First-principles data

We ran GFN1-xTB (tight binding) on tetragonal ordered Si0.5Ge0.1Sn0.4 (space group I-4m2, #119) (at 4 GPa) and found that its average volume per atom is 25.1 Å^3/atom.
We ran DFT (PBEsol) on wurtzite cadmium oxide (space group P6_3mc, #186) and found that its average volume per atom is 16.1 Å^3/atom. In experiments on CdO (Fm-3m), the volume is 12.94 Å³/atom (diffraction).
When tetragonal HgRb2GeSe4 (space group I-42m, #121) is calculated with DFT-LDA, the average volume per atom is 27.6 Å^3/atom.
When LiInSe2 (space group P-4m2) is calculated with DFT (PBEsol), the average volume per atom is 25.6 Å^3/atom.